Compound, Space group, System, experimental value, Functional, Remark, Result
HfRuCoSi, No. 216, -, -, HSEsol, -, lowest optical phonon frequency at Γ (imaginary shown as negative) 207.2 cm⁻¹
Ga6P2AsSb3, No. 156, +1.2% axial strain in the [0001] direction, -, GAM, -, lowest optical phonon frequency at Γ (imaginary shown as negative) 32.57 cm⁻¹
Sn4SiGe5, No. 8, -, -, DFT (r2SCAN), -, lowest optical phonon frequency at Γ (imaginary shown as negative) 52.63 cm⁻¹
gallium(II) sulfide, No. 166, -, "GaS (P63/mmc): thermal conductivity 10 W/(m K) (single crystal, in the basal plane, 295 K, steady-state heat flow)", rev-vdW-DF2, -, "lowest optical phonon frequency at Γ (imaginary shown as negative) 71.49 cm⁻¹; orientation-averaged phonon thermal conductivity at 300 K 19.05 W/mK; phonon thermal conductivity perpendicular to the c-axis at 300 K 27.43 W/mK; κ_l,avg (300 K, no isotope scattering) 19.97 W/mK"
InGa2Bi3, I-4m2, -, -, DFT (r2SCAN), "metallic, and in good metals electrons carry most of the heat; the lattice part leaves out scattering by electrons, so may be too high", "lowest optical phonon frequency at Γ (imaginary shown as negative) 29.28 cm⁻¹; orientation-averaged phonon thermal conductivity at 300 K 6.823 W/mK; phonon thermal conductivity along the c-axis at 300 K 5.903 W/mK; κ_l,avg (300 K, no isotope scattering) 6.848 W/mK"
ReRhCoSi, No. 216, -, -, hybrid DFT (HSE06), -, lowest optical phonon frequency at Γ (imaginary shown as negative) 186.2 cm⁻¹
HfAg2, No. 129, -, -, DFT (r2SCAN), -, lowest optical phonon frequency at Γ (imaginary shown as negative) 64.86 cm⁻¹
Sn3ZrS7Te, No. 156, -, -, rVV10, -, lowest optical phonon frequency at Γ (imaginary shown as negative) 18.05 cm⁻¹
BaSr5SSe3Te2, No. 8, -1.6% axial strain in the [100] direction, -, DFT (r2SCAN), -, lowest optical phonon frequency at Γ (imaginary shown as negative) 50.57 cm⁻¹
Ti2GaAl3, R-3m, -, -, hybrid DFT (HSE06), -, lowest optical phonon frequency at Γ (imaginary shown as negative) 78.49 cm⁻¹
HfTi5N6, No. 187, -, -, PET-MAD-S 1.6 (machine-learned potential), -, lowest optical phonon frequency at Γ (imaginary shown as negative) 85.95 cm⁻¹
BaTeI, No. 71, -, -, DFT (PBEsol), -, lowest optical phonon frequency at Γ (imaginary shown as negative) 25.54 cm⁻¹
SrCaPt2Ga, No. 44, -, -, SevenNet-0 (machine-learned potential), -, lowest optical phonon frequency at Γ (imaginary shown as negative) 56.11 cm⁻¹
Sr2GeO4, Fddd, -, -, DFT (PBEsol), -, "lowest optical phonon frequency at Γ (imaginary shown as negative) 68.72 cm⁻¹; orientation-averaged phonon thermal conductivity at 300 K 4.928 W/mK; κ_l,avg (300 K, no isotope scattering) 4.948 W/mK"
Pb4SnS4Se, No. 166, "(0001) in-plane biaxial strain of +2%, no out-of-plane cell relaxation", -, DFT (r2SCAN), -, lowest optical phonon frequency at Γ (imaginary shown as negative) -76.12 cm⁻¹
Li2InGaSe4, I-4, -, -, DFT (r2SCAN), -, lowest optical phonon frequency at Γ (imaginary shown as negative) 69.71 cm⁻¹
Sr2PdCu, R3m, -, -, DFT (PBEsol), -, lowest optical phonon frequency at Γ (imaginary shown as negative) 75.04 cm⁻¹
RbLi2BN2, I4/mmm, on the lattice of KLi2BN2, -, DFT (PBEsol), -, lowest optical phonon frequency at Γ (imaginary shown as negative) 117.7 cm⁻¹; average high-frequency dielectric constant 3.841; directionally averaged long-wavelength refractive index 1.960; birefringence Δn (n_e − n_o) 0.186
Ba4AsTe2I, No. 139, in the Ba4SbTe2I lattice, -, DFT (PBEsol), -, lowest optical phonon frequency at Γ (imaginary shown as negative) 38.74 cm⁻¹
Sr2CuZnO4, No. 123, -, -, SevenNet-l3i5 (machine-learned potential), -, lowest optical phonon frequency at Γ (imaginary shown as negative) 44.68 cm⁻¹
zinc hexafluorostannate, No. 148, -, -, PET-OMat-S (machine-learned potential), -, lowest optical phonon frequency at Γ (imaginary shown as negative) 95.36 cm⁻¹
ZrPt3B, Pm-3m, -, -, MACE-MPA-0 (machine-learned potential), -, lowest optical phonon frequency at Γ (imaginary shown as negative) -88.16 cm⁻¹
Co3Si, P63/mmc, "+3% biaxial strain in the (10-10) plane, other dimensions held", -, PET-MAD-S 1.6 (machine-learned potential), -, lowest optical phonon frequency at Γ (imaginary shown as negative) 41.17 cm⁻¹
GeSc2Te4, No. 166, -, -, DFT-LDA, -, lowest optical phonon frequency at Γ (imaginary shown as negative) 46.95 cm⁻¹